DFT results

Compound, Space group, Case, Functional, Remark, Result, experimental value
rhombohedral NaBiTi2O6, R3, "+2.4% biaxial strain in the (0001) plane, other dimensions held", DFT (r2SCAN), -, elastic strain energy 13.59 meV atom⁻¹; average in-plane stress (tensile positive) 7.654 GPa, -
orthorhombic CrCu3, Pmmn, -, DFT (LDA), not the ground state, magnetic moment per atom 0.8 μB per atom, -
triclinic CuWO4, -, +2.4% biaxial strain in the (001) plane, PET-OMat-S (machine-learned potential), -, elastic strain energy 7.819 meV atom⁻¹; average in-plane stress (tensile positive) 4.229 GPa, -
rhombohedral Pb3Zn2STe4, R3m, at 6 GPa, PET-MAD-S 1.6 (machine-learned potential), -, cell volume per atom 26 A^3/atom, -
trigonal Ge2Ga2Te5, P-3m1, -1% biaxial strain in the (0001) plane, r2SCAN+rVV10, -, DOS near EF (about ±0.2 eV) 0.352 states/eV per atom; average in-plane stress (tensile positive) -0.920 GPa, -
tetragonal CaAl2S4, I422, +1.6% uniaxial strain along [100], HSEsol, -, calculated energy band gap 4.5 eV, "unstrained CaAl2S4 (Fddd): band gap = 4.83 eV (single crystal, 13 K, optical absorption)"
hexagonal Y3Au2Pd3, P-62m, -, PET-OMat-S (machine-learned potential), without LO-TO splitting, ω_max(Γ) 157 cm-1, -
monoclinic In2ScB2N5, Cm, on the lattice of In2AlB2N5, DFT (PBEsol), -, calculated energy band gap 1.5 eV, -
CaCdPH, P63mc, -, DFT (PBEsol), -, unit-cell parameter a 4.198 Å; cell parameter along the c axis 9.604 Å; D_calc 4.180 g cm⁻³; average nearest-neighbor distance 2.179 Å, -
monoclinic C4H4I2HgN2, C2/c, -, rVV10, -, unit-cell parameter a 10.61 Å; lattice constant b 13.78 Å; cell parameter along the c axis 7.814 Å; D_calc 4.085 g cm⁻³; average nearest-neighbor distance 1.515 Å; conventional unit cell angle β 130.5 deg, -
hexagonal SrNbB4, P6/mmm, -, DFT (r2SCAN), -, DOS near EF (about ±0.2 eV) 0.293 states/eV per atom; VRH shear modulus G 172.1 GPa; E_Hill 391.4 GPa; second-order elastic constant C11 453.4 GPa; second-order elastic constant C12 46.58 GPa; second-order elastic constant C13 65.66 GPa, -
tetragonal Sr2InBi5, I4/mmm, on the lattice of Ca2InBi5, PET-OMat-S (machine-learned potential), -, VRH shear modulus G 14.77 GPa; E_Hill 40.27 GPa; second-order elastic constant C11 65.29 GPa; second-order elastic constant C12 42.02 GPa; second-order elastic constant C13 40.38 GPa; second-order elastic constant C33 66.92 GPa, -
trigonal CaPbZn2O2S2, P3m1, -, r2SCAN+rVV10, -, me* 0.31 m_0, -
triclinic C12H4I4O2S4, P-1, -, r2SCAN+rVV10+SOC, -, cell volume per atom 17 A^3/atom, "volume = 17.76 Å³/atom (300 K, diffraction)"
tetragonal Sb5Se2, I4/mmm, -, optPBE-vdW, -, cell volume per atom 30 A^3/atom, -
orthorhombic BeHgPbSe4, Ama2, -, MACE-MPA-0 (machine-learned potential), -, compression modulus 24 GPa, -
orthorhombic ordered HgS0.25Se0.25Te0.5, Ama2, -, PET-OMat-S+D3(BJ) (machine-learned potential), -, formation energy -0.1 eV atom⁻¹, -
cubic MoGaF6, Fm-3m, -, DFT (r2SCAN), -, cell volume per atom 15 A^3/atom, -
Sn5S2Se2Te, R3m, -, SevenNet-0 (machine-learned potential), -, cell volume per atom 28 A^3/atom, -
SrPbPCl, Pmm2, -, rVV10, doubtful, hole conductivity effective mass (directional harmonic mean) 1.252 m_0, -
V2Cr2Al5, Immm, -, DFT (PBEsol), -, unit-cell parameter a 3.694 Å; lattice constant b 8.112 Å; cell parameter along the c axis 8.275 Å; D_calc 4.564 g cm⁻³; average nearest-neighbor distance 2.584 Å; min. V–1NN distance 2.431 Å, -
monoclinic RbKMoCl4Br2, C2, -2.4% uniaxial strain along [001], DFT (r2SCAN), -, cell volume per atom 29 A^3/atom, -
trigonal In2Al4As3P3, P3m1, -, DFT (PBEsol), -, formation energy -0.4 eV atom⁻¹, -
Cs2MnF2Cl4, I4/mmm, -, hybrid DFT (HSE06), -, calculated energy band gap 2.0 eV, -
orthorhombic Fe3Ir2PdNi6, Pmm2, -, PET-OMat-S (machine-learned potential), -, formation energy -0.1 eV atom⁻¹, -
monoclinic In3Ga2AlP6, Pm, -, DFT (r2SCAN), -, unit-cell parameter a 5.685 Å; lattice constant b 4.006 Å; cell parameter along the c axis 12.05 Å; D_calc 4.216 g cm⁻³; average nearest-neighbor distance 2.408 Å; conventional unit cell angle β 90.03 deg, -
trigonal RbCaSbBr6, P312, -, PET-MAD-S 1.6 (machine-learned potential), -, formation energy -1.7 eV atom⁻¹, -
tetragonal SrMgZnSi2, P4_2/mmc, -, hybrid DFT (HSE06), doubtful: it includes the strain energy of another functional's geometry, formation energy -0.3 eV atom⁻¹, -
Au2CdGeS3Se, Cm, -, hybrid DFT (HSE06), -, me* 0.32 m_0, -
rhombohedral Ga4NAs2P, R3m, at 2.5 GPa, DFT (PBEsol), -, DOS near EF (about ±0.2 eV) 0.068 states/eV per atom, -
orthorhombic ordered Sc0.2Al0.8N, Imm2, -, DFT (PBEsol), without LO-TO splitting, ω_max(Γ) 771 cm-1, -
orthorhombic Li2GeSe3, Imm2, -, PET-OMat-S (machine-learned potential), -, formation energy -0.8 eV atom⁻¹, -